* La2HgSnO6 (P4/mmm): MACE-MPA-0 (machine-learned potential) V/N 14.9 A^3/atom
* ZrNBr (Pmmn): vdW-DF2 V/N 23.2 A^3/atom; vs measured: volume = 21.37 Å³/atom (diffraction)
* Mo2Re2S5Se3 (Pm), +0.8% uniaxial strain along [010]: PBE+D3(BJ) unit cell dimension a 5.514 Å, b 3.177 Å, lattice parameter c 12.30 Å, theoretical density 7.411 g cm⁻³, average distance from each atom to its closest neighbor 2.423 Å, shortest center-to-vertex distance in the Mo coordination polyhedron 2.386 Å
* InSb (P4/nmm), on the lattice of InBi: vdW-DF-cx (remark: doubtful) electronic DOS in a window of about ±0.2 eV centered on the Fermi energy 0.338 states/eV per atom
* AgCuO4 (Amm2, #38): GGA-PBE V/N 10.9 A^3/atom
* Pb2SnTiO6 (P4/mmm, #123): HSEsol calculated direct gap Eg,dir 3.044 eV
* TaRu2Al (P4/mmm): r²SCAN unit cell dimension a 3.102 Å, lattice parameter c 6.064 Å, theoretical density 11.67 g cm⁻³, average distance from each atom to its closest neighbor 2.659 Å, shortest center-to-vertex distance in the Ta coordination polyhedron 2.681 Å, maximum first-shell Ta–neighbour separation r_max 2.681 Å
* PbZnO2 (P4/nmm, #129), biaxially strained by +2% in the (001) plane: PBE+D3(BJ) softest optical mode frequency at q = 0 (negative if unstable) 29.50 cm⁻¹
* Zn5Se3Te2 (Imm2), +2% uniaxial strain along [001], other dimensions held: PBE+D3(BJ) reciprocal of the direction-averaged inverse hole effective mass 0.386 mₑ, strain energy Es 2.444 meV atom⁻¹, uniaxial stress (tension positive) 1.493 GPa
* TiMoN2 (P3m1, #156): PW91 (remark: doubtful: it includes the strain energy of another functional's geometry) formation energy -1.08 eV atom⁻¹
* manganese phosphorus trisulfide (C2/m, #12), +1.5% axial strain along [010] at fixed cross-section: LDA calculated direct gap Eg,dir 1.186 eV; vs measured: unstrained MnPS3 (layered MPS3 structure, C2/m): band gap = 2.94 eV (5 K, optical)
* MoW (Cmmm, #65): r²SCAN softest optical mode frequency at q = 0 (negative if unstable) 143.8 cm⁻¹
* Ni3Cu3Sn2 (Pm, #6): revTPSS electronic DOS in a window of about ±0.2 eV centered on the Fermi energy 0.510 states/eV per atom
* In3Al3P5As (P3m1, #156): HSE calculated direct gap Eg,dir 1.620 eV
* InAlAsBi (Pmm2, #25), +1.2% [010]/[001] shear strain: MACE-MPA-0+D3(BJ) (machine-learned potential) strain energy Es 0.283 meV atom⁻¹, shear stress τ 0.251 GPa
* Co3PtSi4 (R3, #146): GGA-PBE (remark: doubtful: it includes the strain energy of another functional's geometry) formation energy -0.48 eV atom⁻¹